Computed values

Compound	Space group	System	Theory	Result	expt.
CsCu4As3 (cesium copper arsenide)	P4/mmm, no. 123	Se incorporated on the As sublattice (8-fold site), 1 in every 12 substituted	LDA	density of states within about 0.4 eV of the Fermi level 0.523 states/eV per atom	-
Li-Pt-Pb compound Li6PtPb2	P-62m, no. 189	Sn incorporated on the Pb sublattice, 1 in every 6 substituted	PBEsol	lattice constant a 7.759 Å; lattice constant c 3.133 Å; change in volume per atom -0.279 %	-
ZnSiN2	R3m	(11-20) surface, 7.7 Å film	LDA	ionization energy 5.71 eV	-
MgSnCTe	R3m, no. 160	(11-20) slab, 5.8 Å slab	PBE	ionization energy 4.48 eV	-
InAlN2	Pmn21	-	PBE	computed smallest direct gap 0.985 eV	Al0.5In0.5N (alloy, wurtzite, P63mc): optical gap = 2.56 eV (film, sputtered on sapphire, degenerate n-type 10^20-10^21 cm-3, Burstein-Moss shifted)
millerite (NiS)	R3m	(11-20) surface, 18.8 Å film	optB86b-vdW	work function 5.41 eV	-
AlGaCl6	C2	-	LDA	mean electron mass 1.89 m_e	-
Ta2NbN3	Cm	-	SCAN	density of states within about 0.4 eV of the Fermi level 0.062 states/eV per atom	-
ilmenite-type lithium metatantalate	-	-	PBE	hole mass (harmonic mean over directions) 1.855 m_e	-
PbFI	P4/nmm	sheet, 1 layer	PBE	electron affinity 4.03 eV	-
β-Sn3N4	P63/m	(0001) surface, 8.6 Å film	PBE+D3(BJ)	ionization energy 5.72 eV	Sn3N4 (Fd-3m): ionisation energy = 5.9 eV (film)
Sn2GeSe6	P-3m1	Bi substituting for Sn, 1 in 8	rev-vdW-DF2	density of states within about 0.4 eV of the Fermi level 0.374 states/eV per atom	-
MgB2Si2	P2_1/c, no. 14	neutral Si-site vacancy, 30 atoms per supercell, pure elements as reference	r2SCAN	defect formation energy 3.91 eV	-
ZrN	P63/mmc	Hf substituting for Zr, 25% Hf	r2SCAN	density of states within about 0.4 eV of the Fermi level 0.271 states/eV per atom	-
BaSi	Cmcm	(100) surface, 9.9 Å film	PBE	work function 2.69 eV	-
Bi2Sb2TeSe5	-	two-dimensional structure	HSE06	electron affinity 4.90 eV	-